Calculated properties

mBJ run on Sr2BiI (space group R-3m) finished: m_e* = 0.45 m₀
DFT (PBEsol) run on hexalithium uranate (space group R-3m), +3% strain along the [1-100] axis, no transverse cell relaxation finished: computed min. direct gap = 2.173 eV
rev-vdW-DF2 run on BF2 (space group P21/c), at 1 GPa finished: computed min. direct gap = 4.926 eV
HSE06 hybrid DFT run on Hf8Ni4As3P (space group Cm), (001)-plane biaxial strain: +1.5%, cell clamped out of plane finished: computed energy band gap = 0.00 eV
rev-vdW-DF2 run on CaBaP2Te3Se3 (space group P1) (remark: doubtful) finished: directionally averaged hole effective mass (harmonic mean) = 0.591 m₀
r²SCAN+D3(BJ) run on InGa7Se7S (space group P3m1), pressurized to 6 GPa finished: a = 3.654 Å, length of lattice vector c = 30.15 Å, D_calc = 5.657 g/cm^3, mean NN distance = 2.407 Å, minimum distance from Ga to its nearest neighbors = 2.332 Å, longest Ga–neighbour distance in the first coordination sphere = 2.542 Å
DFT (PBEsol) run on Mn2Ru3Pt2Ni3 (space group P4/mmm) finished: average DOS within approximately ±0.2 eV of the Fermi level = 1.242 states/eV per atom, DOS spin polarization near E_F = 0.05 %, polycrystalline shear modulus in the Voigt-Reuss-Hill approximation = 116.4 GPa, VRH-averaged elastic modulus E = 290.0 GPa, second-order elastic constant C11 = 328.4 GPa, second-order elastic constant C12 = 59.40 GPa
BEEF-vdW run on thortveitite-type scandium pyrogermanate, pressurized to 9 GPa finished: lowest photon energy hν with α ≥ 10 μm⁻¹ = 5.006 eV, reflectance at 589 nm = 11.10 %, index of refraction at 589 nm = 1.999, imaginary refractive index (589 nm) = 0.000, index of refraction at 193 nm = 2.395, imaginary refractive index (193 nm) = 1.041; vs measured: Sc2Ge2O7 (C2/m) at ambient pressure: refractive index = 1.847
PET-MAD-S 1.6 (machine-learned potential) run on HfTi7O16 (space group P1), [001] axis strained uniaxially by +2% finished: E_strain = 2.164 meV/atom, axial stress under uniaxial loading (tensile positive) = 3.283 GPa
rev-vdW-DF2 run on Al2GaTe3 (space group C2/m) finished: mean atomic volume = 31.1 A^3/atom
HSE06 hybrid DFT run on Ba2ZnO3 (space group Immm), [100] axis strained uniaxially by +1% finished: a = 3.761 Å, lattice constant b = 4.256 Å, length of lattice vector c = 13.22 Å, D_calc = 6.089 g/cm^3, mean NN distance = 2.239 Å, minimum distance from Ba to its nearest neighbors = 2.685 Å
DFT-LDA run on Li2PbMnCl6 (space group P-1), spin spiral, turn angle 120° finished: net spin moment = 0.00 μB/atom
optPBE-vdW run on FeB-type manganese monoboride, [010] axis strained uniaxially by -1.5% finished: net spin moment = 0.87 μB/atom; vs measured: unstrained MnB (orthorhombic FeB-type, Pnma): saturation moment per atom = 0.915 μB (ceramic, 5 K, SQUID magnetic hysteresis)
r²SCAN+rVV10 run on Ba2ZrPbO6 (space group C2/m) finished: m_e* = 0.37 m₀
PET-MAD-S 1.6 (machine-learned potential) run on Zr3TiC2Pb2 (space group P3m1) finished: second-order elastic constant C44 = 72.23 GPa, VRH Poisson's ratio = 0.201, polycrystalline longitudinal elastic wave velocity v_l = 4.722 km/s, S-wave velocity of the polycrystalline material = 2.888 km/s, Debye characteristic temperature from elastic data = 362.8 K
DFT (PBEsol) run on PbGe3C2 (space group P3m1), keeping the SnGe3C2 lattice finished: average DOS within approximately ±0.2 eV of the Fermi level = 0.177 states/eV per atom
DFT (PBEsol) run on MnCdAl2 (space group I4/mmm) (remark: not the ground state) finished: net spin moment = 0.31 μB/atom
r²SCAN+D3(BJ) run on ScAsO3 (space group R3m) finished: formation energy from the elements = -2.56 eV atom⁻¹
SevenNet-0 (machine-learned potential) run on Mg2ScWO6 (space group C2/m) finished: K_0 = 157 GPa
r2SCAN meta-GGA run on CsGdS2 (space group P63/mmc) finished: mean atomic volume = 29.8 A^3/atom; vs measured: volume = 29.35 Å³/atom (293 K, diffraction)
DFT (PBEsol) run on WN (space group P63mc), +1.6% biaxial strain in the (0001) plane finished: computed energy band gap = 0.00 eV
r²SCAN+D3(BJ) run on ZrTiTe4 (space group P2/m), [001] axis strained uniaxially by +2% finished: mean atomic volume = 29.1 A^3/atom
MACE-MPA-0 (machine-learned potential) run on SrZn2Ga2 (space group P4/nmm) finished: formation energy from the elements = -0.36 eV atom⁻¹
SevenNet-0 (machine-learned potential) run on Ti4RuRh (space group P4/mmm) finished: K_0 = 178 GPa
DFT-LDA run on chloroform (space group P63), pressurized to 8 GPa (remark: doubtful) finished: directionally averaged hole effective mass (harmonic mean) = 2.404 m₀
AM05 run on PtAuAg2 (space group R-3m), [0001] axis strained uniaxially by +2.4% finished: average DOS within approximately ±0.2 eV of the Fermi level = 0.344 states/eV per atom, ⟨v_F⟩ = 9.619 10⁵ m/s
DFT (PBEsol) run on KNiAu3C6N6 (space group P312) finished: max. atomic spin moment m_s = 1.572 μB
SevenNet-0 (machine-learned potential) run on PdCuAsSeS (space group Cmc21) finished: formation energy from the elements = -0.31 eV atom⁻¹
SCAN run on TaW2Ge (space group Ama2) finished: average DOS within approximately ±0.2 eV of the Fermi level = 0.394 states/eV per atom
M06-SX run on chalcopyrite CdGeP2 (space group I-42d), +4.5% biaxial strain in the (001) plane finished: computed energy band gap = 1.41 eV; vs measured: unstrained CdGeP2 (chalcopyrite, I-42d): band gap = 1.8 eV (298 K)
TASK run on Si2C3 (space group C2/m) finished: m_e* = 0.54 m₀
DFT (PBEsol) run on Hg3ZnS2Se2 (space group P3m1) finished: K_0 = 56 GPa